Calculated properties

r2SCAN+rVV10 run on zirconium dodecaboride (Fm3̄m), (211) slab finished: E_surf = 3.28 J m-2
DFT (r2SCAN) run on Co₆Nb₅Ta₂ (R3̄m), dilute Ti impurity finished: ΔH_sol(Ti on Nb site) = -0.51 eV, solution energy of Ti on the Nb site at saturation = 0.08 eV, ΔV per Ti-for-Nb substitution = -3.0 Å³
DFT (r2SCAN) run on Al₃Pr₂Si (Pmm2) finished: ρ = 4.63 g/cm3, decomposition energy (negative if stable) = 10 meV atom⁻¹, Fermi-level density of states = 0.35 per eV per atom
DFT (r2SCAN) run on cubic lanthanum aluminium oxide finished: high-frequency dielectric constant ε∞ (r2SCAN) = 4.45 [experimental value: LaAlO3 (phase not stated): electronic permittivity 4]
DFT (r2SCAN) run on Co₃Fe₂Mn (P4/mmm), (101) slab finished: work function Φ = 3.97 eV
r2SCAN+rVV10 run on Y₄SiS₃ (I4/mmm), (100) slab finished: E_surf = 0.89 J m-2
DFT (r2SCAN) run on ZrCd₈Ag₁₆Si₇S₃₂ (Cm), (100) slab finished: E_surf = 0.22 J m-2
r2SCAN+rVV10 run on KSrVO4 (Pnma) finished: volume per atom = 15.1 Å3/atom [experimental value: volume 15.30 Å³/atom (diffraction)]
DFT (r2SCAN) run on Sm2GeO2(BO3)2 (C2/c) finished: shear modulus G = 50 GPa, Young's modulus E = 127 GPa
DFT (r2SCAN) run on titanium pyroarsenate (C2/c), neutral O vacancy defect, under oxygen-rich conditions finished: E_form = 1.84 eV
r2SCAN+rVV10 run on CdSiSb2 (I-42d), (102) surface finished: E_surf = 0.63 J m-2
hybrid DFT (HSE06) run on KAlSe2 (I4/mcm) finished: theoretical minimum vertical gap between the valence and conduction bands = 3.97 eV, theoretical SOC-corrected band gap = 3.84 eV
hybrid DFT (HSE06) run on Fe₅Na₃O₉ (C2/c) finished: theoretical minimum vertical gap between the valence and conduction bands = 3.68 eV
DFT (r2SCAN) run on Ga₄Pr (Imma) finished: E_f = -0.47 eV/atom
DFT (r2SCAN) run on Ni₆ScAs₄ (P6̄m2) finished: shear modulus G = 53 GPa, Young's modulus E = 143 GPa
DFT-PBEsol run on TlCu4S3 (P4/mmm), (102) surface finished: work function Φ = 4.91 eV